Calculated properties

DFT-LDA gives InFe2 (P-3m1, #164) a mean density of states in a window of roughly ±0.4 eV centred on E_F of 0.647 states/eV per atom, a spin polarisation near the Fermi level of -28.82 %, a maximum atom-resolved spin moment of 2.255 μ_B, a MCA energy (positive for easy-axis anisotropy) of -0.062 meV per atom, a K_MCA (> 0 for an easy axis) of -0.743 MJ/m³ and an orbital contribution to the magnetic moment of the most magnetic element of 0.055 μ_B. HSE06 hybrid DFT predicts that Ti2W2Co2CuAg (Pm) (2 + 2 superlattice) (remark: doubtful: it includes the strain energy of another functional's geometry) has a formation energy of 0.34 eV per atom. HSE06 hybrid DFT gives MnCuNaTeSe (P3m1, #156) (3 + 3 superlattice) a calculated bandgap of 0.82 eV. r2SCAN+SOC predicts that AlAuPt (Cmmm, #65) (1 + 1 superlattice) has a mean density of states in a window of roughly ±0.4 eV centred on E_F of 0.315 states/eV per atom. r2SCAN meta-GGA predicts that GaCoGe (Pnma, #62) has a mean density of states in a window of roughly ±0.4 eV centred on E_F of 0.561 states/eV per atom. DFT (PBEsol) predicts that ZrTiS2 (Pmma) (1 + 1 superlattice) has a formation energy of -1.64 eV per atom. r2SCAN meta-GGA gives NaAgCu2Zr2S6 (C2/m) (2 + 2 superlattice) a V/N of 19.0 Å³ per atom. r2SCAN meta-GGA gives NbGeO4 (Cmmm, #65) (1 + 1 superlattice) a ρ of 6.018 g cm⁻³, an average distance from each atom to its closest neighbor of 1.914 Å, a cell parameter a of 6.547 Å, a cell length b of 6.658 Å, a lattice parameter c of 2.906 Å and an average distance from Ge to its 6 nearest neighbors of 1.905 Å. PBEsol+DMFT predicts that CuAl2-type Mo2B has a calculated bandgap of 0.00 eV. Measurements on it find a band gap of 0 eV (a metal, no gap). EAM (force field) gives PtAu5 (P4/mmm) a V/N of 16.7 Å³ per atom. MS-B86bl gives FrKAgAuTe2 (P3m1) (1 + 1 superlattice) a formation energy of -0.67 eV per atom. r2SCAN meta-GGA gives HgCdOTe (P-4, #81) (2 + 2 superlattice) a formation energy of -0.48 eV per atom. PBEsol+SOC predicts that UAsS (P4/nmm, #129) (remark: doubtful) has a mean density of states in a window of roughly ±0.4 eV centred on E_F of 1.411 states/eV per atom, a maximum atom-resolved spin moment of 1.457 μ_B and a magnitude of the largest atomic orbital magnetic moment of 1.829 μ_B. In experiments on it, the ordered moment is 1.14 μB (for U, neutron diffraction). r2SCAN meta-GGA gives Y10BC (P2_1/m, #11) (2 + 2 superlattice) a mean density of states in a window of roughly ±0.4 eV centred on E_F of 1.304 states/eV per atom. HSE12s gives Ga3Rh2Ir (P4/mmm, #123) a V/N of 13.5 Å³ per atom. AM05 predicts that L12 Pd3Ti (Pm-3m, #221) (remark: doubtful: the average over energy may be far from the value at the Fermi level itself, and can even change the other way) has a mean density of states in a window of roughly ±0.4 eV centred on E_F of 0.949 states/eV per atom.